Simulation summary

crystal & symmetry & system & method & remark & result & experiment \\
\hline
Pb₄CdS₃Se₂ & #107 & - & r2SCAN meta-GGA & - & a 4.236 Å; c lattice constant 29.73 Å; ρ_calc 7.443 g/cm³; mean nearest-neighbor separation 2.826 Å; shortest interatomic distance d_min 2.666 Å & - \\
intermetallic Y₃Ru₂Al₉ & #71 & - & r2SCAN meta-GGA & - & a 4.305 Å; b-axis lattice constant 9.549 Å; c lattice constant 12.42 Å & - \\
cesium bismuth bromide CsBi₂Br₇ & #2 & Pb atom occupying a Bi lattice site (Pb_Bi) (site 2 of 2), 1 in 8 & HSE06 hybrid DFT & - & a 7.859 Å; b-axis lattice constant 9.930 Å; c lattice constant 10.75 Å; average nearest-neighbor distance at the 6-coordinate dopant site 2.889 Å; ΔV_atom/V_atom -0.203 % & - \\
ordered As₂S₁.₅Te₁.₅ & - & Bi atom occupying a Te lattice site (Bi_Te) (6-fold site) in a sheet, 1 in 6 & DFT (PBEsol) & - & a 3.697 Å; b-axis lattice constant 6.398 Å; thickness excluding van der Waals radii 7.864 Å; average nearest-neighbor distance at the 6-coordinate dopant site 3.070 Å; relative change in area per atom -6.306 % & - \\
palladium nickel silicide Pd₃NiSi₄ & #6 & Ge atom occupying a Si lattice site (Ge_Si) (site 2 of 4), 1 in 16 & r2SCAN meta-GGA & - & a 5.529 Å; b-axis lattice constant 3.391 Å; c lattice constant 6.041 Å; average nearest-neighbor distance at the 8-coordinate dopant site 2.600 Å; ΔV_atom/V_atom 0.599 % & - \\
intermetallic Ni₃ZnAl₂ & #123 & Cu atom occupying an Al lattice site (Cu_Al), 1 in 8 & r2SCAN meta-GGA & - & a 2.859 Å; c lattice constant 8.516 Å; average nearest-neighbor distance at the 8-coordinate dopant site 2.473 Å; ΔV_atom/V_atom -0.667 % & - \\
BaZnIn4 & P21/m & Sr substituting for Ba, 1 in 4 & DFT (PBEsol) & - & a 4.634 Å; b-axis lattice constant 7.488 Å; c lattice constant 9.198 Å; average nearest-neighbor distance at the 15-coordinate dopant site 3.591 Å; ΔV_atom/V_atom -1.033 % & - \\
intermetallic TiCo₃ & #166 & - & r2SCAN meta-GGA & doubtful & a 5.068 Å; c lattice constant 18.79 Å; ρ_calc 8.030 g/cm³; mean nearest-neighbor separation 2.482 Å; shortest interatomic distance d_min 2.443 Å & - \\
Fe3B2 & P4/mbm & - & r2SCAN meta-GGA & - & a 5.525 Å; c lattice constant 2.896 Å & - \\
tantalum chromium carbide Ta₄Cr₃C₇ & #146 & - & r2SCAN meta-GGA & - & a 8.186 Å; c lattice constant 7.561 Å & - \\
La₂Pd₄As₃P & #115 & Au atom occupying a Pd lattice site (Au_Pd) (site 1 of 3), 1 in 16 & r2SCAN meta-GGA & - & a 4.458 Å; c lattice constant 9.773 Å; average nearest-neighbor distance at the 4-coordinate dopant site 2.637 Å; ΔV_atom/V_atom 0.570 % & - \\
ferroelectric LiTaO₃ & #161 & Te atom occupying a Ta lattice site (Te_Ta), 25% Te & r2SCAN meta-GGA & - & a 5.151 Å; average nearest-neighbor distance at the 6-coordinate dopant site 2.052 Å; ΔV_atom/V_atom 1.244 % & - \\
chromium indium sulfide Cr₂InS₄ & #141 & - & DFT (PBEsol) & - & a 7.221 Å; c lattice constant 10.21 Å & - \\
intermetallic NbPt₂Al₅ & #69 & - & r2SCAN meta-GGA & - & a 5.759 Å; b-axis lattice constant 5.762 Å; c lattice constant 14.75 Å; ρ_calc 8.386 g/cm³; mean nearest-neighbor separation 2.594 Å; mean interatomic distance between niobium and its 12 nearest neighbouring atoms 2.862 Å & - \\
orthorhombic perovskite BiInO₃ & #33 & - & HSE06 hybrid DFT & - & a 5.939 Å; b-axis lattice constant 5.609 Å; c lattice constant 8.511 Å; ρ_calc 8.711 g/cm³; mean nearest-neighbor separation 2.143 Å; shortest interatomic distance d_min 2.135 Å & a = 5.955, b = 5.602, c = 8.386 Å (diffraction, on the paper's own axes) \\
Hg₂Zn₂SeTe₃ & #115 & vanadium atom occupying a Zn lattice site, 1 in 8 & r2SCAN meta-GGA & - & a 4.423 Å; c lattice constant 12.43 Å; average nearest-neighbor distance at the 4-coordinate dopant site 2.643 Å; ΔV_atom/V_atom 0.432 % & - \\
InSbSnS & #160 & Mg atom occupying an In lattice site (Mg_In), 1 in 8 & r2SCAN meta-GGA & - & a 4.770 Å; c lattice constant 18.83 Å; average nearest-neighbor distance at the 4-coordinate dopant site 2.739 Å; ΔV_atom/V_atom 0.118 % & - \\
A15 Nb₃Sn & - & Au atom occupying a Sn lattice site (Au_Sn), 1 in 8 & r2SCAN meta-GGA & - & a 5.293 Å; average nearest-neighbor distance at the 12-coordinate dopant site 2.947 Å; ΔV_atom/V_atom -0.637 % & - \\
Co5Ni2Ga & Amm2 & Si substituting for Ga, 1 in 4 & r2SCAN meta-GGA & - & a 4.053 Å; b-axis lattice constant 4.913 Å; c lattice constant 8.753 Å; average nearest-neighbor distance at the 12-coordinate dopant site 2.466 Å; ΔV_atom/V_atom -0.777 % & - \\
cubic Laves phase YCo₂ & #227 & Sr atom occupying an Y lattice site (Sr_Y), 6.25% Sr & DFT (PBEsol) & - & a 7.074 Å; average nearest-neighbor distance at the 16-coordinate dopant site 3.003 Å; ΔV_atom/V_atom 0.558 % & - \\
potassium zinc fluoride K₂ZnF₄ & #139 & - & r2SCAN meta-GGA & - & a 4.047 Å; c lattice constant 13.04 Å & a = 4.056, c = 13.11 Å (298 K, powder X-ray diffraction) \\
Hf₃SiC & #63 & - & r2SCAN meta-GGA & - & a 3.427 Å; b-axis lattice constant 11.05 Å; c lattice constant 8.671 Å & - \\
ZrAlMoN3 & I4mm & - & r2SCAN meta-GGA & - & a 3.061 Å; c lattice constant 13.14 Å; ρ_calc 6.910 g/cm³; mean nearest-neighbor separation 2.064 Å; shortest interatomic distance d_min 1.930 Å & - \\
Ca₂Zn₄GeSi₃ & #21 & - & r2SCAN meta-GGA & - & a 5.909 Å; b-axis lattice constant 5.922 Å; c lattice constant 10.44 Å & - \\